Simulation summary

formula; symmetry; theory; remark; result; experiment
CsTmZnTe3; Cmcm; PBE+D3; -; "lattice constant a 4.324 Å; lattice constant b 16.725 Å; lattice constant c 11.442 Å"; a = 4.347, b = 16.712, c = 11.516 Å (153 K, diffraction, on the paper's own axes)
AlHfAu2; Fm-3m; optB88-vdW; -; lattice constant a 6.611 Å; a = 6.55 Å (Cu2AlMn type, from two-phase alloy of this nominal composition, X-ray powder diffraction)
CeNaP2Se6; P21/c; SCAN; -; "lattice constant a 12.240 Å; lattice constant b 7.702 Å; lattice constant c 11.776 Å; cell angle β 111.94 degrees"; -
LiBO2; P21/c; PBE; -; "lattice constant a 5.697 Å; lattice constant b 4.392 Å; lattice constant c 6.705 Å; cell angle β 109.65 degrees"; a = 5.853, b = 4.346 Å (monoclinic, infinite BO2 chains, single crystal, P2_1/c setting, single-crystal XRD, on the paper's own axes)
MnCoNiLi3O6; C2; PBE0; -; "lattice constant a 4.943 Å; lattice constant b 8.542 Å; lattice constant c 5.010 Å; cell angle β 109.35 degrees"; -
B20 RuGe; P213; optB88-vdW; -; lattice constant a 4.902 Å; a = 4.846 Å (FeSi type, x-ray diffraction)
Pt2Tm; Fd-3m; LAK; -; lattice constant a 7.670 Å; a = 7.556 Å (diffraction)
Cu2ZnSnS4; I-4; HSE06; -; "lattice constant a 5.455 Å; lattice constant c 10.865 Å"; a = 5.434, c = 10.868 Å (kesterite, powder, X-ray diffraction)
ZnTa2O6; P42/mnm; r2SCAN0; -; "lattice constant a 4.712 Å; lattice constant c 9.161 Å"; -
MnBr2; P-3m1; rev-vdW-DF2; -; "lattice constant a 3.829 Å; lattice constant c 6.221 Å"; a = 3.873, c = 6.272 Å
monazite-type EuPO4; -; HSE06; -; "lattice constant a 6.352 Å; lattice constant b 6.897 Å; lattice constant c 8.031 Å; cell angle β 126.01 degrees"; b = 6.864 Å (powder X-ray diffraction, on the paper's own axes)
Ti3GeC2 MAX phase; -; rVV10; -; "lattice constant a 3.116 Å; lattice constant c 17.942 Å"; a = 3.084, c = 17.8 Å (powder, energy-dispersive XRD)
UN; Fm-3m; B3LYP; -; lattice constant a 5.006 Å; a = 4.889 Å (rock-salt, 298 K)
FeSiO3; Pbca; HSE06+D3; D3 may have made this false; "lattice constant a 5.217 Å; lattice constant b 18.367 Å; lattice constant c 9.009 Å"; a = 5.239, b = 18.417, c = 9.073 Å (diffraction, on the paper's own axes)
CdCs2Ge3S8; P212121; PBE+D3; -; "lattice constant a 7.433 Å; lattice constant b 12.380 Å; lattice constant c 17.122 Å"; a = 7.419, b = 12.51, c = 17.084 Å (293 K, diffraction, on the paper's own axes)
Cs2MgGe3Se8; P212121; r2SCANh; -; "lattice constant a 7.735 Å; lattice constant b 13.219 Å; lattice constant c 17.883 Å"; a = 7.663, b = 12.724, c = 17.772 Å (293 K, diffraction, on the paper's own axes)
Cr2N; P-31m; LDA; -; "lattice constant a 4.685 Å; lattice constant c 4.319 Å"; a = 4.752, c = 4.429 Å
SmAlO3; Pnma; revTPSS; -; "lattice constant a 5.288 Å; lattice constant b 7.479 Å; lattice constant c 5.301 Å"; a = 5.29, b = 7.474, c = 5.291 Å (diffraction, on the paper's own axes)
Ni2P; P-62m; r²SCAN; -; "lattice constant a 5.810 Å; lattice constant c 3.351 Å"; a = 5.88, c = 3.36 Å (C22)
Fe4O5; Cmcm; r²SCAN; -; "lattice constant a 2.836 Å; lattice constant b 9.856 Å; lattice constant c 12.572 Å"; a = 2.891, b = 9.802, c = 12.58 Å (orthorhombic, N=3 member, X-ray diffraction, on the paper's own axes)
vacancy-ordered double perovskite Cs2TeI6; -; optB88-vdW; -; lattice constant a 11.732 Å; a = 11.7 Å (K2PtCl6 type, X-ray powder diffraction)
Ta4AlC3; P63/mmc; revTPSS; -; "lattice constant a 3.077 Å; lattice constant c 24.573 Å"; a = 3.1, c = 24.1 Å (α)
NiTa2S5; Cmcm; revTPSS; -; "lattice constant a 3.365 Å; lattice constant b 14.415 Å; lattice constant c 14.992 Å"; a = 3.415, b = 12.146, c = 15.097 Å (orthorhombic, earlier experimental structure determination, on the paper's own axes)
HgPt; P4/mmm; HSE06; -; "lattice constant a 3.000 Å; lattice constant c 3.894 Å"; a = 2.971, c = 3.825 Å (diffraction)